Simulation summary

| crystal | space group | system | method | cell volume per atom [A^3/atom] | observed |
|---|---|---|---|---|---|
| Ru2GeSi | P21 | +1.6% uniaxial strain along [010] | GGA-PBE | 14.0 | - |
| body-centered cubic Na | - | - | r²SCAN | 37.8 | volume 37.71 Å³/atom (5 K, diffraction) |
| diamond cubic Si | - | - | WC | 20.4 | volume 20.02 Å³/atom (298 K, diffraction) |
| Hg2PCl | R3m | - | GGA-PBEsol | 27.8 | - |